{"formula": "Na2MoO2S2", "sg": "C2/c", "xc": "SevenNet-l3i5 (machine-learned potential)", "remark": "doubtful: it relaxed to a cell whose proportions differ from the given one's by over 8%", "softest optical mode frequency at q = 0 (negative if unstable) [cm⁻¹]": 50.53}
{"formula": "ordered Sn0.25Si0.75", "sg": "P2/m, monoclinic", "xc": "PET-OMat-S (machine-learned potential)", "average lattice thermal conductivity at room temperature [W m-1 K-1]": 29.12, "isotropic average of the lattice thermal conductivity tensor at room temperature in the absence of isotopic disorder [W m-1 K-1]": 31.48}
{"formula": "Sc2AlN3", "sg": "Immm, orthorhombic", "xc": "SCAN0", "calculated E_gap [eV]": 2.55}
{"formula": "HfSe3", "sg": "P2_1/m, monoclinic", "xc": "r²SCAN+D3(BJ)", "lattice parameter along the a axis [Å]": 5.398, "b-axis lattice constant [Å]": 3.725, "c-axis length [Å]": 9.456, "crystal density [g cm⁻³]": 7.320, "nearest-neighbor distance averaged over all atoms [Å]": 2.531, "conventional unit cell angle β [degrees]": 97.57, "measured": "a = 5.379 Å (295 K, powder X-ray diffraction, on the paper's own axes)"}
{"formula": "GaAl2B2N5", "sg": "Cm, monoclinic", "case": "+1.8% shear strain between [001] and [010]", "xc": "GGA-PBEsol", "calculated E_gap [eV]": 2.89}
{"formula": "CoAgCu3", "sg": "R3m, rhombohedral", "xc": "EAM (force field)", "V/N [Å3/atom]": 13.0}
{"formula": "SrHfNb2O8", "sg": "P-3m1, trigonal", "xc": "HSE06+BSE", "binding energy of the first direct exciton [eV]": 1.334, "E_X (lowest bright state) [eV]": 4.627, "BSE refractive index at 589 nm": 1.977}
{"formula": "FeB", "sg": "Cmcm, orthorhombic", "case": "-1.2% biaxial strain in the (001) plane", "xc": "MACE-MPA-0 (machine-learned potential)", "remark": "without LO-TO splitting", "maximum zone-center phonon frequency (no LO-TO splitting) [cm⁻¹]": 706}
{"formula": "Mn2CoGe", "sg": "F-43m, cubic", "case": "+4.5% shear strain between [110] and [001]", "xc": "MACE-MPA-0 (machine-learned potential)", "remark": "without LO-TO splitting", "maximum zone-center phonon frequency (no LO-TO splitting) [cm⁻¹]": 260}
{"formula": "WC-type NbN", "sg": "P-6m2, hexagonal", "case": "-1% uniaxial strain along [11-20]", "xc": "GGA-PBEsol", "softest optical mode frequency at q = 0 (negative if unstable) [cm⁻¹]": 527.2}
{"formula": "CsCoS2", "sg": "Immm", "xc": "HSE06 hybrid DFT", "V/N [Å3/atom]": 30.6}
{"formula": "ScAgO2", "sg": "P6_3/mmc, hexagonal", "case": "+1% biaxial strain in the (0001) plane, other dimensions held", "xc": "PET-OMAD-S (machine-learned potential)", "energy difference ΔE with respect to the unstrained lattice [meV/atom]": 2.259, "mean biaxial stress (tension positive) [GPa]": 2.614}
{"formula": "Li2O", "sg": "P4_2/mnm, tetragonal", "xc": "r2SCAN meta-GGA", "calculated min. direct gap [eV]": 4.214}
{"formula": "SrYAl2Ga2", "sg": "Imm2, orthorhombic", "xc": "DFT-LDA", "V/N [Å3/atom]": 20.0}
{"formula": "Al5C3N", "sg": "P6_3mc, hexagonal", "case": "+2% biaxial strain in the (0001) plane, other dimensions held", "xc": "r2SCAN meta-GGA", "nearest-neighbor distance averaged over all atoms [Å]": 1.941, "d_min(Al–first shell) [Å]": 1.846, "longest Al bond length in the first coordination shell [Å]": 2.127}
{"formula": "BaScAuTe3", "sg": "P2_1/m, monoclinic", "xc": "r2SCAN meta-GGA", "hole effective mass (harmonic mean over directions) [m_e]": 0.341}